Compound, Symmetry, Case, Functional, Cell volume per atom [A^3/atom], measured
zinc-blende CdS, F-43m, "(110) biaxial strain, ε = -1%", PBEsol, 24.6, unstrained CdS (F-43m): volume = 24.81 Å³/atom (diffraction)
Sn₂Pb₃Ge₅, I-4m2, -, MACE-MPA-0 (machine-learned potential), 30.7, -